SevenNet-l3i5 (machine-learned potential) gives monoclinic ordered In0.25Ga0.5Al0.25Sb0.75As0.25 (Cm) a longitudinal wave speed c_L in a polycrystal of 3.615 km/s, a polycrystalline shear wave velocity of 1.897 km/s and a Debye temperature from elastic constants of 203.8 K.
rev-vdW-DF2 predicts that a sheet of NbSe2 (P63/mmc) (4 layers) has an average DOS within approximately ±0.2 eV of the Fermi level of 0.686 states/eV per atom.
GGA-PBEsol predicts that InGaAlSb3 (P3m1) (remark: without LO-TO splitting) has an ω_max(Γ) of 313 cm-1.
PET-OMat-S (machine-learned potential) predicts that AlB2-type NbB2 has a cell volume per atom of 9.4 Å³ per atom.
GGA-PBEsol predicts that a (11-20)-oriented trigonal Ga2AlAsSb2 surface (P3m1) (8.5 Å film) has a CBM depth below vacuum of 4.10 eV.
GFN1-xTB (tight binding) predicts that Si7CGe6 (Cm) has an average DOS within approximately ±0.4 eV of the Fermi level of 0.075 states/eV per atom.
GGA-PBEsol gives orthorhombic TiWAsP (Imm2) a lattice parameter a of 3.266 Å, a b lattice parameter of 3.302 Å, a cell parameter along the c axis of 11.26 Å, a crystal density of 9.233 g/cm^3, an average nearest-neighbor distance ⟨d_NN⟩ of 2.481 Å and a minimum distance between any two atoms of 2.459 Å.
GGA-PBEsol gives trigonal Cu6Te2SSe3 (P3m1) an average DOS within approximately ±0.4 eV of the Fermi level of 0.334 states/eV per atom.
revPBE gives a 2D form of GaSe a CBM depth below vacuum of 3.63 eV.
LDA gives NiAs-type NiTe (P63/mmc) (remark: doubtful: it includes the strain energy of another functional's geometry) a ΔE_f of -0.24 eV/atom. In the lab, it shows a formation enthalpy of -0.197 eV/atom (298 K).
GGA-PBEsol predicts that a neutral Co vacancy in L10 CoPt (P4/mmm) (32-atom cell) has an average DOS within approximately ±0.4 eV of the Fermi level of 1.139 states/eV per atom, an electron spin polarization in an energy window around E_F of -57.56 % and a maximum atom-resolved spin moment of 2.043 μB.
LAK predicts that a (100)-oriented monoclinic LiCuO2 surface (C2/m) (12.5 Å film) has a VBM depth below vacuum of 6.43 eV.
PET-OMat-S (machine-learned potential) predicts that orthorhombic Ti2NbVO8 (C222) has a shear modulus (VRH average) of 42.80 GPa, a polycrystalline Young's modulus (Hill) of 118.5 GPa, a largest normal-mode wavenumber at the simulation cell's Brillouin-zone center of 779.9 cm-1, an E_mix (ref. TiVO4 and TiNbO4, both I-4m2) of -97.07 meV atom⁻¹, a ν (Hill average) of 0.384 and a longitudinal wave speed c_L in a polycrystal of 7.427 km/s.
GGA-PBEsol predicts that N substituting for O (next to 2 Hf and 1 Sn) in orthorhombic HfSnO4 (Cmmm) (under -0.8% of biaxial strain in the (010) plane ({110} on the underlying tetragonal axes), 6.25% N) has a cell spin magnetic moment of 1 μB and a maximum atom-resolved spin moment of 0.507 μB.
MACE-MPA-0 (machine-learned potential) gives Si substituting for Sb in CaZn2Sb2 (P-3m1) (1 in 12) a substitution energy of 0.86 eV.
GGA-PBE gives Si substituting for In in monoclinic ordered Sc0.75In0.25N (C2/m) (1 in 4) a lattice parameter a of 14.04 Å, a b lattice parameter of 3.196 Å, a cell parameter along the c axis of 10.53 Å, a ⟨d_NN⟩ (dopant site, 6-fold coordination) of 2.081 Å and a volume change per atom of -2.585 %.
HSE06@PBE gives tetragonal ZrSiO4 (I4_1/amd) a calculated largest E_g near the Fermi energy of 6.870 eV and a calculated occupied-unoccupied gap of 6.870 eV. Experiment gives it a band gap of 7.1 eV (estimate from synchrotron-excited luminescence spectra).
GGA-PBE predicts that a (001)-oriented Cu surface (21.7 Å film) has an average nearest-neighbor distance ⟨d_NN⟩ of 2.563 Å, a distance between the top and bottom atomic planes of the slab of 19.94 Å and a minimum distance between any two atoms of 2.537 Å.
GGA-PBE gives trigonal CdZrSb2 (P3m1) a bulk modulus of 38 GPa.
rev-vdW-DF2 predicts that Br substituting for Se (next to 3 W) in WCrSe4 (P-6m2) (1 in 16) has a lattice parameter a of 3.256 Å, a cell parameter along the c axis of 12.81 Å, a ⟨d_NN⟩ (dopant site, 3-fold coordination) of 2.614 Å and a volume change per atom of -0.643 %.
GGA-PBEsol gives a (001)-oriented orthorhombic CoNi2Si6 surface (Immm) (5.7 Å film) a surface formation energy of 1.72 J/m².
GGA-PBEsol predicts that tetragonal ordered Hf0.5Zr0.5N (I4_1/amd) has an average DOS within approximately ±0.4 eV of the Fermi level of 0.311 states/eV per atom.
r²SCAN gives Se substituting for S in orthorhombic GeS (1 in 16) a calculated largest E_g near the Fermi energy of 1.279 eV and a calculated occupied-unoccupied gap of 1.279 eV. In the lab, undoped GeS (Pnma) shows a band gap of 1.6 eV.
revTPSS gives a neutral Sb-on-S antisite in a sheet of GeSb2STe3 (28-atom cell) (remark: doubtful) a work function φ of 4.57 eV.
GGA-PBEsol gives Co7Al9 (Pm-3m) a lattice parameter a of 5.740 Å.
LDA predicts that a (11-20)-oriented trigonal MgZn2O3 surface (P3m1) (4.8 Å film) has an average nearest-neighbor distance ⟨d_NN⟩ of 1.869 Å, a distance between the top and bottom atomic planes of the slab of 3.238 Å and a minimum distance between any two atoms of 1.826 Å.
HSE predicts that a (11-20)-oriented trigonal ordered Mg0.5Cd0.5S surface (P3m1) (8.2 Å film) has a VBM depth below vacuum of 7.02 eV.
GGA-PBEsol gives Zr2GeSiO8 (Pm) an average bond length from Zr to its 6 closest atoms of 2.071 Å.
GGA-PBE gives vanadium substituting for Si in willemite-II Si3N4 (1 in 12) a lattice parameter a of 6.533 Å, a ⟨d_NN⟩ (dopant site, 4-fold coordination) of 1.880 Å and a volume change per atom of 2.097 %.
LDA predicts that a sheet of InSbSe3 (R3m) (1 layer) (remark: doubtful) has a CBM depth below vacuum of 5.21 eV.
PET-OMat-S+D3(BJ) (machine-learned potential) predicts that rhombohedral BiSbSeTe2 (R3m) has a cell volume per atom of 30.6 Å³ per atom.
GGA-PBEsol gives cubic SrTiO3 (Pm-3m) a lattice parameter a of 3.891 Å, a crystal density of 5.172 g/cm^3, an average nearest-neighbor distance ⟨d_NN⟩ of 2.107 Å and an average bond length from Sr to its 12 closest atoms of 2.751 Å. Experiment gives it a = 3.9 Å (cubic) and a density of 5.116 g/cm³ (cubic, single crystal, 293 K).